SevenNet-0 (machine-learned potential) gives NbO4Sb (I41/a, #88) a V/N of 13.3 Å³/atom. Measurements on NbO4Sb (Pna21) find a volume of 13.47 Å³/atom (diffraction).
DFT (r2SCAN) predicts that Al2AsBi4Ga3 (Imm2, #44) (same cell size and shape as Ga3Al2AsSb4) (remark: without LO-TO splitting) has a highest optical phonon frequency at Γ of 342 cm-1.
MACE-MPA-0 (machine-learned potential) predicts that C3Nb5W (P3m1, #156) has a Voigt–Reuss–Hill shear modulus of 84.10 GPa, an isotropic Young's modulus in the Voigt–Reuss–Hill (VRH) scheme of 225.8 GPa, a stiffness matrix element C11 of 400.4 GPa, a stiffness matrix element C12 of 168.9 GPa, a stiffness matrix element C13 of 153.1 GPa and a stiffness matrix element C33 of 404.1 GPa.
HISS predicts that SrMn2As2 (P-3m1) (remark: not the ground state; doubtful: it relaxed to a cell whose proportions differ from the given one's by over 8%) has a largest local magnetic moment (spin contribution) of 4.655 Bohr magnetons. As measured, SrMn2As2 (trigonal CaAl2Si2-type, P-3m1) has an ordered moment of 3.6 μB (for Mn, neutron diffraction).